Calculated properties

We ran mBEEF on SnNb2O6 [C2/c] and found that its calculated band gap is 2.1 eV. When SnNb2O6 (C2/c) is measured, the optical gap is 2.33 eV (roughly, with about 2.45 eV in most powders from a flux, at an unstated temperature, by diffuse reflectance).

We ran HSE06 on Hf2Ti2BiSb [#107] and found that its calculated band gap is 0.0 eV.

We ran GW (G0W0 from HSE06) on BeZn4Se2Te3 [#8] (pressure: 3 GPa) and found that its calculated band gap is 2.9 eV.

We ran r²SCAN on Sn3GeS2Se6 [P3m1] (-0.8% biaxial strain in the (0001) plane) and found that its calculated band gap is 0.2 eV.

We ran HSE06 on Na3BiSe4 [Cmmm] and found that its calculated band gap is 0.0 eV.

When 1T-MnSe2 [P-3m1] (+0.75% biaxial strain in the (0001) plane) is calculated with optB86b-vdW, the calculated band gap is 0.0 eV.

When Mo4CoP [#97] is calculated with HISS, the calculated band gap is 0.0 eV.

When SnSb2Te4 [#166] (under biaxial strain of -2.4% in the (0001) plane) is calculated with HISS, the calculated band gap is 0.4 eV.

We ran HISS on ZrPdAg [#107] and found that its calculated band gap is 0.0 eV.

When SrSe3 [#113] (in the SrS3 lattice) is calculated with PBEsol+D3, the calculated band gap is 0.8 eV.

We ran LDA on CaZn2Al2 [Fmmm] and found that its calculated band gap is 0.0 eV.

We ran LDA on cubic Sr2Si [Fm-3m] (-0.8% biaxial strain in the (001) plane) and found that its calculated band gap is 0.2 eV.

We ran DD-RSH-CAM on ordered Ca0.25Sr0.75S [#123] ((100) in-plane biaxial strain of +3%, no out-of-plane cell relaxation) and found that its calculated band gap is 4.3 eV.

We ran HSE06 on Ta2Mo3Ni [R-3m] and found that its calculated band gap is 0.0 eV.

When V6AlZn [Amm2] is calculated with HISS, the calculated band gap is 0.0 eV.

We ran r2SCAN+D3(BJ) on ZnTiO3 [#36] (ε_[010] = +3%, uniaxial) and found that its calculated band gap is 2.5 eV. As measured, unstrained ZnTiO3 (R-3) has a band gap of 3.06 eV.

When Na3Ag3Sb2 [#166] is calculated with r2SCAN0, the calculated band gap is 1.6 eV.

When Rh2ZnAl [#225] (ε_[001] = +2%, uniaxial) is calculated with SOGGA11, the calculated band gap is 0.0 eV.

When Pt4AlGa3Ge4 [P-43m] (-2% uniaxial strain along [001]) is calculated with HSE06, the calculated band gap is 0.0 eV.

We ran HSE06 on CaZnGa [#194] (pressure: 0.5 GPa) and found that its calculated band gap is 0.0 eV.

When Nb5Mo3 [#123] (under biaxial strain of +2% in the (100) plane) is calculated with r²SCAN, the calculated band gap is 0.0 eV.

When BaSiS3 [#12] is calculated with LDA, the calculated band gap is 2.7 eV.

We ran DD-r2SCANH on B2CSe [#122] and found that its calculated band gap is 1.7 eV.

When K5AuO2Te [#123] is calculated with LDA, the calculated band gap is 1.3 eV.